First-principles data

W (space group Im-3m), -1.5% uniaxial strain along [110], other dimensions held
functional: PBEsol
calculated band gap: 0.00 eV
measured: unstrained W (Im-3m): band gap 0 eV (a metal, no gap)